Calculated properties

At the MACE-MPA-0 (machine-learned potential) level, CdCu₂SnTe₄ (I4̄2m, #121) (+1.6% axial strain in the [001] direction) (remark: without LO-TO splitting) shows a highest optical phonon frequency at Γ of 172 cm⁻¹. In experiments on unstrained CdCu2SnTe4 (I-42m), the highest zone-centre phonon is 196 cm⁻¹ (powder, Raman). At the PET-OMat-S (machine-learned potential) level, ScTiMn4 (F-43m) (remark: without LO-TO splitting) shows a highest optical phonon frequency at Γ of 346 cm⁻¹. At the DFT (LDA) level, HgCdC4N4S4 (I-4) (-1.5% uniaxial strain along [100]) shows a computed direct gap E_g,dir of 2.527 eV. Experiment gives unstrained HgCdC4N4S4 (I-4) a band gap of 3.27 eV. At the GFN1-xTB (tight binding) level, Mo4S7Te (R3m) (remark: without LO-TO splitting) shows a highest optical phonon frequency at Γ of 366 cm⁻¹. At the hybrid DFT (HSE06) level, ZnIn (P63/mmc) shows a computed band gap E_g of 0.00 eV. At the SevenNet-l3i5 (machine-learned potential) level, ordered Mg₀.₅Zn₀.₅Zr₂ (P4/mmm, #123) shows a bulk modulus B of 77 GPa. At the hybrid DFT (HSE06) level, Cu₃La₆Ni (Amm2, #38) (+0.5% axial strain in the [010] direction) (remark: doubtful) shows a density of states within about 0.2 eV of the Fermi energy of 0.801 states/eV per atom. According to hybrid DFT (HSE06), Ba₃MgN₂O (P4/mmm, #123) has a stiffness matrix element C13 of 46.69 GPa, a stiffness matrix element C33 of 117.3 GPa, a stiffness matrix element C44 of 18.69 GPa, a Voigt-Reuss-Hill Poisson ratio ν_VRH of 0.314, a longitudinal wave velocity of the polycrystalline aggregate of 4.307 km/s and an aggregate shear-wave velocity V_S of 2.243 km/s. According to r2SCAN+SOC, BiPSc₂ (P6₃/mmc, #194) (at a pressure of 2 GPa) has a computed band gap E_g of 0.00 eV. According to DFT-PBEsol, CoCu₅ (Cmmm, #65) (constrained to the PdCu₅ lattice) has a magnetic moment per atom of 0.22 Bohr magnetons per atom. At the DSH level, AgAsNa₂Se₄ (I4̄, #82) (constrained to the Na₂AgAsS₄ lattice) shows a computed band gap E_g of 1.65 eV. At the DFT (r2SCAN) level, β-Ge3N4 (P63/m) (at 15 GPa) (remark: without LO-TO splitting) shows a highest optical phonon frequency at Γ of 994 cm⁻¹. Measurements on Ge3N4 (Fd-3m) at ambient pressure find a highest zone-centre phonon of 856 cm⁻¹ (powder, Raman spectroscopy).